First-principles data

formula	space group	case	expt.	theory	result
SnSiO4	C2	at 4 GPa	-	DFT (PBEsol)	a-axis length 4.851 Å; unit-cell parameter b 9.075 Å; c-axis lattice parameter 8.238 Å; crystal density 3.866 g/cm^3; mean NN distance 1.699 Å; smallest first-neighbour distance of oxygen 1.621 Å
w-BN	P6_3mc	(0001) plane strained biaxially by +1.5%	-	r2SCAN meta-GGA	lowest zone-centre optic mode frequency (negative when imaginary) 483.6 cm-1
NaLiV2O6	C2/c	-	-	DFT (PBE)	calculated energy band gap 3.11 eV
BaCuAs	P6_3/mmc	at 1 GPa	-	SCAN	density of electronic states g(E) within roughly 0.2 eV on either side of the Fermi level 0.075 states/eV per atom
Cr3MoO12	P4mm	-	-	PET-MAD-S 1.6 (machine-learned potential)	average volume per atom 13.9 Å³ per atom
CdHgZn2S4	P3m1	(0001) plane strained biaxially by +2%	-	Stillinger-Weber (force field)	average volume per atom 22.7 Å³ per atom
MgBrI	P3m1	-	-	HSE06@PBE	calculated energy band gap 4.18 eV
Cd2ZnS3	P3m1	-	-	Stillinger-Weber (force field)	C44 34.89 GPa; ν (Hill average) 0.269; polycrystalline longitudinal sound velocity 5.227 km/s; isotropic aggregate V_S 2.937 km/s; θ_D from the mean sound velocity 342.2 K
Zr2NbN3	P-3m1	(0001) plane strained biaxially by -2%	-	DFT-LDA	density of electronic states g(E) within roughly 0.2 eV on either side of the Fermi level 0.366 states/eV per atom
Mo6CoIr	Pm-3	(111) plane strained biaxially by +1.5%	-	r2SCAN meta-GGA	calculated energy band gap 0.00 eV
dhcp Al	P63/mmc	-	Al (Fm-3m): volume = 16.41 Å³/atom (diffraction)	DFT (PBE)	average volume per atom 16.5 Å³ per atom
Rb4VS4	P-43m	(110) plane strained biaxially by -2%	-	MACE-MPA-0 (machine-learned potential)	E_strain 1.570 meV atom⁻¹; average in-plane normal stress (+ tensile, − compressive) -0.454 GPa
ScSi2NbO8	I-4m2	-	-	DFT-LDA	calculated smallest valence-to-conduction band gap at the same k-point 3.041 eV
high-temperature V3O5	C2/c	-2% biaxial strain in the (001) plane	unstrained V3O5 (C2/c): volume = 10.17 Å³/atom (diffraction)	DFT (PBEsol)	average volume per atom 9.7 Å³ per atom
silver subfluoride (Ag2F)	P-3m1	-	-	PBE+SOC	lowest zone-centre optic mode frequency (negative when imaginary) 83.67 cm-1
CuAlSb2P2	C2	-	-	DFT (PBEsol)	average volume per atom 20.8 Å³ per atom